Calculated properties

Within hybrid DFT (HSE06), Al$_{5}$AgS$_{8}$ in F$\bar{4}$3m is found to have a magnetic moment per atom of 0.00 μ_B/atom. Within DFT (r2SCAN), Zn$_{3}$B$_{2}$O$_{6}$ in R3c is found to have a magnetic moment per atom of 0.00 μ_B/atom. Al$_{3}$PtTa$_{2}$ in P6$_{3}$/mmc was studied in DFT (r2SCAN), where its magnetic moment per atom equals 0.00 μ_B/atom. Within hybrid DFT (HSE06), Ga$_{5}$Li$_{3}$N$_{6}$ in R3m is found to have a magnetic moment per atom of 0.00 μ_B/atom. Within r2SCAN+rVV10, PdSiSe$_{3}$ in C2/m is found to have a magnetic moment per atom of 0.00 μ_B/atom. Within r2SCAN+rVV10, irarsite (IrAsS) in P2$_{1}$3 is found to have a magnetic moment per atom of 0.00 μ_B/atom. Within r2SCAN+rVV10, In$_{2}$Cd$_{2}$Se$_{5}$ in Pm is found to have a magnetic moment per atom of 0.00 μ_B/atom. Nb$_{2}$KO$_{5}$ in Cmmm was studied in DFT (r2SCAN), where its magnetic moment per atom equals 0.00 μ_B/atom. Cu15Sb4BS20 in I-4 was studied in DFT (r2SCAN), where its magnetic moment per atom equals 0.00 μ_B/atom. Within DFT (r2SCAN), ThCr2Si2-type Ru$_{2}$BaAs$_{2}$ in I4/mmm is found to have a magnetic moment per atom of 0.00 μ_B/atom. Within HSEsol, Ca$_{4}$Mg$_{3}$Zn$_{8}$OsC$_{16}$O$_{48}$ in R$\bar{3}$ is found to have a magnetic moment per atom of 0.00 μ_B/atom. Within DFT (r2SCAN), V$_{2}$Ti$_{2}$C$_{3}$ in C2/m is found to have a magnetic moment per atom of 0.00 μ_B/atom. Within DFT (PBEsol), Ba2Sr3Sc4Rh2Si2O10 in I4/mmm is found to have a magnetic moment per atom of 0.00 μ_B/atom. Gd2C in P-3m1 was studied in DFT (r2SCAN), where its magnetic moment per atom equals 5.32 μ_B/atom. When Gd2C (anti-CdCl2-type layered rhombohedral, R-3m) is measured, the saturation moment per atom is 5.2 μB (single crystal, 2 K, vibrating sample magnetometry). GeB$_{2}$O$_{4}$ in Pna2$_{1}$ was studied in DFT (r2SCAN), where its magnetic moment per atom equals 0.00 μ_B/atom. Within r2SCAN+rVV10, Cs5Y6CuSe12 in P321 is found to have a magnetic moment per atom of 0.00 μ_B/atom. Within DFT (r2SCAN), WBeCa$_{2}$O$_{6}$ in Fm$\bar{3}$m is found to have a magnetic moment per atom of 0.00 μ_B/atom. Within DFT (r2SCAN), Tc$_{24}$Ti$_{22}$Zr$_{4}$Ba in P4/mmm is found to have a magnetic moment per atom of 0.00 μ_B/atom. Zn$_{15}$Mg$_{3}$Ge$_{2}$F$_{40}$ in P1 was studied in DFT (r2SCAN), where its magnetic moment per atom equals 0.00 μ_B/atom. Within r2SCAN+rVV10, MoTa$_{2}$Te$_{2}$S$_{4}$ in R$\bar{3}$m (remark: the magnetic order is undecided) is found to have a magnetic moment per atom of 0.14 μ_B/atom. Within DFT (r2SCAN), GaScO$_{3}$ in Pna2$_{1}$ is found to have a magnetic moment per atom of 0.00 μ_B/atom. Within DFT (r2SCAN), Sc4Ti9C11 in C2/m (remark: the magnetic order is undecided) is found to have a magnetic moment per atom of 0.07 μ_B/atom. ZnBeGe$_{2}$As$_{4}$ in I$\bar{4}$ was studied in DFT (r2SCAN), where its magnetic moment per atom equals 0.00 μ_B/atom. Within DFT (r2SCAN), ordered LaGa$_{0.5}$Al$_{1.5}$ in R$\bar{3}$m is found to have a magnetic moment per atom of 0.00 μ_B/atom.